Simulation summary

crystal, space group, system, expt., functional, remark, result
ZrPtSi, Pnma, +1.2% uniaxial strain along [100], "unstrained ZrPtSi (Pnma): volume = 16.17 Å³/atom (295 K, diffraction)", r2SCAN+SOC, -, volume 16 Å^3/atom
Cu5InF8, C2/m, -, -, DFT-r2SCAN, doubtful: it relaxed to a cell whose proportions differ from the given one's by over 8%, effective mass of electrons 1.41 m₀
Ru4IrCo, P3m1, -0.8% uniaxial strain parallel to [11-20], -, BEEF-vdW, -, volume 14 Å^3/atom
Tl3AsSe3 (thallium arsenic selenide), R3m, +1.5% uniaxial strain parallel to [1-100], unstrained Tl3AsSe3 (R3m): volume = 28.50 Å³/atom (diffraction), rev-vdW-DF2, -, volume 30 Å^3/atom
C10H4F3NO2S, P2_1/c, P = 2 GPa, -, r2SCAN+D3(BJ), -, lowest Γ-point phonon frequency excluding acoustic modes (imaginary reported as negative) 20.44 1/cm
Ga6NP5, P3m1, "(0001) biaxial strain, ε = +1%", -, DFT-PBEsol, -, volume 19 Å^3/atom
NiZn2In, P6_3/mmc, -, -, PBEsol+DMFT, -, largest paramagnetic-state d-shell local moment at long times 0.031 μB; largest instantaneous d-shell magnetic moment 0.898 μB; quasiparticle mass enhancement factor m*/mb 1.108
C14H14Cl2HgN2O, P-1, -, -, TASK, -, calculated minimum direct energy gap 2.685 eV
HfZr4Zn, P4/mmm, -, -, DFT (LDA), doubtful: it includes the strain energy of another functional's geometry, enthalpy of formation 0.0 eV/atom
ScGa, Pnma, -, ScGa (Cmcm): volume = 19.98 Å³/atom (diffraction), DFT-PBEsol, -, volume 19 Å^3/atom
C5H4N2O3Se2, P-1, P = 3 GPa, -, r2SCAN+rVV10, -, volume 10 Å^3/atom
XeC2O4F2, C2/m, "(100) biaxial strain, ε = -3%", -, rVV10, -, effective mass of electrons 2.42 m₀
Na2Li2TiS2O2, C2/m, -, -, TASK, -, effective mass of electrons 2.45 m₀
BaGa2GeO6, R-3, R-3 order with 67% unlike pairs, -, DFT-HSE06, -, calculated energy gap 5.2 eV
In3GaAs2Sb2, P3m1, -, -, MACE-MPA-0 (machine-learned potential), -, enthalpy of formation -0.2 eV/atom
Al2GaP2As, I4mm, -, -, DFT-HSE06, -, calculated energy gap 0.0 eV
LuTaN2, P6_3/mmc, -, -, DFT-PBEsol, -, bulk modulus K 278 GPa
SrHg3Ga, I4mm, -, -, WC, -, "near-Fermi-level density of states (DOS, window half-width ≈ 0.2 eV) 0.449 states/eV per atom"
Cd6Zn2Se5Te3, P3m1, -, -, DFT-HSE06, -, calculated minimum direct energy gap 0.919 eV
AgAl2S4, P-42m, -, -, N12, -, volume 21 Å^3/atom
Hf2Sn3S4Se6, P3m1, +1.5% biaxial (0001) strain at constant perpendicular cell length, -, B3LYP, -, calculated minimum direct energy gap 2.215 eV
Ba2GaNbO6, Fm-3m, -, -, DFT-HSE06, -, density ρ 6.808 g/cm^3; average nearest-neighbor distance 2.165 Å; a 8.043 Å; mean Ga-site bond distance (CN = 6) 2.032 Å
HfTiZr4In4, P4/m, -, -, HISS, -, total magnetic moment per atom 0.5 μB per atom
Co2PdSiO4, Fmm2, -, -, mBEEF, -, maximum site-projected spin moment 2.522 μB
Mo3VSe3Te5, P3m1, -, -, MS1, doubtful: it includes the strain energy of another functional's geometry, enthalpy of formation -0.4 eV/atom
Cu2CdSnO4, Imm2, -, -, DFT-PBEsol, not the ground state; doubtful, volume 15 Å^3/atom
Ba2Ag2ZnO2Te2, I4/mmm, -, -, DFT-HSE06, -, enthalpy of formation -1.4 eV/atom
GdLa2O4Cl, P4/mmm, -, -, SOGGA, -, enthalpy of formation -3.3 eV/atom
SnGe4Si7, Cm, -1% biaxial strain in the (010) plane, -, DFT-PBEsol, -, E_strained − E_unstrained 2.581 meV/atom; average in-plane stress (tensile positive) -1.875 GPa
Si3GeC6, Cm, +1.2% uniaxial strain parallel to [100], -, DFT-HSE06, -, calculated minimum direct energy gap 1.796 eV; median of the optical transition energies 7.971 eV
InAl3NAs3, P3m1, -, -, GFN1-xTB (tight binding), -, volume 20 Å^3/atom
InGaO3, Cmc2_1, +2% biaxial (010) strain at constant perpendicular cell length, "unstrained InGaO3 (β-Ga2O3 type, C2/m): band gap = 3.3 eV (approximate)", DFT (LDA), -, calculated energy gap 1.5 eV